We ran PBEsol on GaNiIr2Ti3Si2 [No. 38] and found that its calculated band gap is 0.00 eV.
We ran HSE06 on the (100) surface of ZnSeF [No. 5] (10.2 Å thick film) and found that its calculated band gap is 2.26 eV.
We ran HSE06+D3 on a sheet of SnGeS2Se2 [No. 8] (1-layer) and found that its calculated band gap is 1.23 eV.
When the (10-10) surface of Cu3Co2Ti3 [No. 189] (11.2 Å thick film) is calculated with HSE06, the calculated band gap is 0.00 eV.
We ran r²SCAN on the (110) surface of Sn4RhLa2 [No. 38] (8.1 Å thick film) and found that its calculated band gap is 0.00 eV.
We ran SCAN+rVV10 on the (010) surface of PtYbGe [No. 62] (6.5 Å thick film) (remark: 4f levels left out) and found that its calculated band gap is 0.00 eV. Experiment gives bulk PtYbGe (Pnma) a band gap of 0 eV (a metal, no gap).
We ran HSE03 on the (001) surface of Y2OS2 [No. 14] (13.4 Å thick film) and found that its calculated band gap is 3.33 eV.
When PdCs2Se2 [No. 71] is calculated with PBEsol+DMFT, the calculated band gap is 1.32 eV.
When the (010) surface of HfO2 [Pmn21] (10.2 Å film) is calculated with PBEsol, the calculated band gap is 3.56 eV. When bulk HfO2 (monoclinic, P21/c) is measured, the band gap is 5.8 eV.
We ran HSE06 on the (11-20) surface of AlCu6Y2 [No. 164] (10.7 Å thick film) and found that its calculated band gap is 0.00 eV.
We ran HSE06 on a (100) film of YSc2Sb3 (about 8 Å thick ({110} on the underlying cubic axes), with Lu for the outermost Y) and found that its calculated band gap is 0.00 eV.
When the (110) surface of La8AgCu2 [C2/m] (14.9 Å film) is calculated with r²SCAN, the calculated band gap is 0.00 eV.
When the (0001) surface of Zn2IrGe [No. 194] (12.3 Å thick film) is calculated with r2SCAN+rVV10, the calculated band gap is 0.00 eV.
When the (010) surface of AuLa4Br5 [No. 12] (8.1 Å thick film) is calculated with HSEsol, the calculated band gap is 0.00 eV.
We ran r²SCAN on TaRu3Al2 [P4/mmm] and found that its calculated band gap is 0.00 eV.
When Ni3CoFe2 [No. 65] is calculated with r2SCAN+rVV10, the calculated band gap is 0.00 eV.
When the (11-20) surface of Al3Ag4 [No. 160] (5.8 Å thick film) is calculated with PBEsol, the calculated band gap is 0.00 eV.
We ran LDA on CaSn2Br6 [C2/m] and found that its calculated band gap is 2.16 eV.
When Al8Cd2Sb2AsP5Se2 [No. 6] is calculated with HSE06, the calculated band gap is 1.34 eV.
When the (110) surface of Ca5Ga [P4/mmm] (5.3 Å film) is calculated with r²SCAN, the calculated band gap is 0.00 eV.
When MgHgTeSe [Pm] is calculated with HSE06, the calculated band gap is 1.17 eV.
We ran HSE06 on GaCdAgTe3 [No. 8] and found that its calculated band gap is 0.71 eV.
When the (010) surface of Hf3BSe3 [No. 11] (3.6 Å thick film) is calculated with HSE06, the calculated band gap is 0.15 eV.
When the (110) surface of BaTa2O6 [C2/m] (14.3 Å film) is calculated with HSE06, the calculated band gap is 5.78 eV. Experimentally, bulk BaTa2O6 (orthorhombic) has a band gap of 4.1 eV.